DFT results

TaRu2Pt (P4/mmm) by DFT-r2SCAN => enthalpy of formation -0.5 eV/atom
Ru16AuSi15 (Fm-3m), (1 1 1) slab by DFT-r2SCAN => surface energy 2.0 J/m2
BaAgScTe3 (Cmcm) by DFT-r2SCAN => shear modulus of elasticity 21 GPa, Young's modulus E 54 GPa
lanthanum zirconate pyrochlore, (1 1 1) slab by DFT-r2SCAN => surface energy 1.1 J/m2
strontium metaborate (SrB2O4) (Pbcn) by a search for surface states (r2SCAN) => semilocal-DFT surface bandgap 5.22 eV
bismuthyl nitrate (BiO(NO3)) (Aem2) by DFT-HSE06 => calculated lowest direct bandgap 4.41 eV
magnesium silicide (Mg2Si) (Pnma), H interstitial (H_i) by DFT-r2SCAN (remark: in a cell of 24 atoms) => binding energy of a single interstitial H atom -0.47 eV, change in cell volume induced by one extra hydrogen atom 4.8 Å³
Ag6TcF12 (R-3), (21-31) surface by DFT-r2SCAN => surface energy 0.3 J/m2
Bi8In4Nb3ReO28 (P1) by DFT-r2SCAN => mean atomic volume 14 Å^3/atom
HfZrO (P21/c) by DFT-r2SCAN => incompressibility 177 GPa
YRh3C (Pm-3m) by DFT-r2SCAN => incompressibility 213 GPa
β-tin Ge (I41/amd), no spin by DFT-r2SCAN => enthalpy of formation 0.4 eV/atom
1T-titanium disulfide, (0001) slab by r2SCAN+rVV10 => ionization potential 6.1 eV
WO(P2O7) (C2/m) by r2SCAN+rVV10 => shear modulus of elasticity 44 GPa, Young's modulus E 107 GPa
AgCuSe4 (P21/m) by DFT-HSE06 => calculated energy band gap 0.0 eV
Ti18Si36N (Amm2), without spin polarization by DFT-r2SCAN => mass per unit volume 4.04 g/cm3, energy of cohesion 5.17 eV/atom, total DOS at the Fermi energy 0.286 per eV per atom
Zr5As2Te4 (R-3m), (0001) slab by DFT-r2SCAN (remark: on (0001), O nearest to Zr, H to Te) => ΔE‡_diss from H2O(g) (r²SCAN) 3.09 eV
Mg3NiO4 (Pm-3m) by harmonic phonons (r2SCAN+U, with PBEsol+U's Born charges) => lowest q = 0 optical phonon wavenumber at the r2SCAN+U level (negative for an unstable mode) 226 cm⁻¹, highest Γ-point phonon frequency without LO-TO splitting (r2SCAN+U) 537 cm⁻¹, lowest phonon frequency at cell-doubling wave vectors (r2SCAN+U, negative if imaginary) 170 cm⁻¹, largest imaginary phonon frequency (r2SCAN+U, reported as negative, 0 if none) 0 cm⁻¹, phonon ω_max (r2SCAN+U) 660 cm⁻¹, centroid of the r2SCAN+U phonon DOS 381 cm⁻¹
AgCdGaTe3 (Cm) by G₀W₀@r2SCAN (with r2SCAN's spin-orbit coupling added) => calculated minimum direct band gap (G0W0+SOC) 0.73 eV, calculated G₀W₀+SOC gap difference Eg(direct) − Eg(fundamental) 0.00 eV
Ti2Rh5Al (Pbam), dilute solid solution of molybdenum by DFT-PBEsol => solution energy of Mo -0.15 eV, dissolution energy of molybdenum at saturation 0.21 eV, ΔV_rel(Mo) 1.0 Å³
BaSr23Zr4O32 (Cmmm) by r2SCAN0 => mass per unit volume 4.84 g/cm3, energy above the lowest-energy combination of other phases 30 meV per atom
CuGa3As2Te2 (P-4m2) by DFT-r2SCAN => mass per unit volume 5.64 g/cm3, energy above the lowest-energy combination of other phases 16 meV per atom, energy of cohesion 3.22 eV/atom
Ag16Sn7TcTe8S16 (Fmm2) by r2SCAN+rVV10 => highest magnetic moment on any atom 0.54 μB, saturation magnetization 0.00 T, energetic preference for ferromagnetism over the lowest-lying alternative ordering -1 meV per magnetic atom
gadolinite-(Y) (Y2Be2FeSi2O10) by DFT-r2SCAN => shear modulus of elasticity 91 GPa, Young's modulus E 229 GPa
W3GaAl3Ge2 (C2) by DFT-r2SCAN => mass per unit volume 10.45 g/cm3, energy above the lowest-energy combination of other phases 42 meV per atom, energy of cohesion 5.10 eV/atom, total DOS at the Fermi energy 0.26 per eV per atom
WSb2O6 (C2/m) by DFT-HSE06 => calculated lowest direct bandgap 2.52 eV, calculated energy gap including spin-orbit interaction 2.52 eV; vs experimental value: WSb2O6 (P-1): band gap = 2.38 eV (nanostructure, UV-vis absorption edge of a suspension)
Y4SnS2 (Cmcm) by DFT-r2SCAN => mass per unit volume 5.10 g/cm3, energy above the lowest-energy combination of other phases 25 meV per atom, energy of cohesion 5.27 eV/atom, total DOS at the Fermi energy 0.71 per eV per atom
Hf4BN2 (C2/m), (3 1 -1) slab by DFT-r2SCAN (remark: on (31−1), N next to Hf, H to B and Hf) => activation barrier Ea for NH3(ads) dissociation calculated with the r2SCAN functional 0.60 eV, r²SCAN transition state energy for dissociative chemisorption of NH3 -0.4 eV, EFS(NH3 dissociation, adjacent fragments, r²SCAN) -2.27 eV
MnIr4Ga3 (Pmmm) by DFT-r2SCAN => enthalpy of formation -0.5 eV/atom
spinel MgSc2Te4, (1 0 0) slab by r2SCAN+rVV10 => surface energy 0.6 J/m2
Cs2ZnSe2 (Ibam) by G0W0 with spin-orbit coupling => calculated energy band gap 3.9 eV
Fe2Co3Ge (P-3m1) by DFT-r2SCAN => mass per unit volume 8.63 g/cm3, energy above the lowest-energy combination of other phases 5 meV per atom, energy of cohesion 4.76 eV/atom, total DOS at the Fermi energy 0.17 per eV per atom